With HSE, we obtain for the (1 1 0) surface of MgRhSb (space group F-43m) (film 13.1 angstroms in thickness) a density of electronic states g(E) within roughly 0.2 eV on either side of the Fermi level of 0.459 states/eV per atom. Calculations on the point defect Zr_Ta in Ta2Co (space group I4/mcm) (on 1 of 16 sublattice sites) with MACE-MPA-0 (machine-learned potential) yield a substitutional energy of 0.30 eV. With GGA-PBEsol, we obtain for the (1 0 0) surface of IrPtNi2Al4 (space group I4mm) (film 4.1 angstroms in thickness) a specific surface energy of 1.92 J m⁻². With HSEsol, we obtain for the (100) surface of SrPd2Si2 (space group I4/mmm) (10.7 Å film) a workfunction of 3.80 eV. With HSE03, we obtain for a (10-10) film of MgLaCu2 (about 8 Å thick) a density of electronic states g(E) within roughly 0.2 eV on either side of the Fermi level of 0.634 states/eV per atom. Calculations on the (11-20) surface of ordered Ba0.5Ca0.5AgZn (space group P-3m1) (film 7.0 angstroms in thickness) with r²SCAN yield a mean nearest-neighbour distance of 2.859 Å, an extent of the slab's atomic coordinates along the surface normal of 4.674 Å and a shortest interatomic distance of 2.648 Å. Calculations on the (1 0 0) surface of Y8RuCu2 (space group C2/m) (film 8.1 angstroms in thickness) with WC yield a density of electronic states g(E) within roughly 0.2 eV on either side of the Fermi level of 1.066 states/eV per atom. Calculations on the point defect P_S (site 3 of 3) in Y3NiAlS7 (space group P6_3) (on 1 of 14 sublattice sites) with r2SCAN0 (remark: doubtful) yield a calculated largest energy gap near the Fermi level of 2.306 eV. Calculations on ordered CuAlSTe0.25Se0.75 (space group Pm) with GGA-PBEsol yield an alloy formation enthalpy from the Ama2 parent compounds CuAlSTe and CuAlSSe of 10.87 meV per atom. With HSE, we obtain for the point defect Bi_Pt in tetragonal diplatinum silicide (on 1 of 32 sublattice sites) a substitutional energy of 4.61 eV. Calculations on 1T-niobium(IV) sulfide with r2SCAN+D3(BJ) yield an a-axis length of 3.370 Å and a lattice parameter c of 5.880 Å. In experiments on NbS2 (P-3m1), a = 3.42, c = 5.938 Å (film, 293 K, synchrotron powder XRD). Calculations on Sc5Al3Ir4Co2Ni2 (space group Pm) with SevenNet-0 (machine-learned potential) yield a Debye temperature from elastic constants of 235.7 K. With DFT-LDA, we obtain for Na2PdH4 (space group I4/mmm) a cell volume per atom of 12.1 Å³/atom. Calculations on Cd2ZnSeTe2 (space group Cm) with GGA-PBEsol yield a lowest zone-centre optic mode frequency (negative when imaginary) of 39.07 cm^-1. With GGA-PBEsol, we obtain for the (110) surface of Nb3W2Mo (space group P4mm) (9.0 Å film) a specific surface energy of 2.90 J m⁻². With r2SCAN+D3(BJ)-ATM, we obtain for the point defect Mg_Ag in Ag2GeSTe2 (space group Cm) (on 1 of 12 sublattice sites) (remark: doubtful: it includes the strain energy of another functional's geometry) a substitutional energy of -1.75 eV.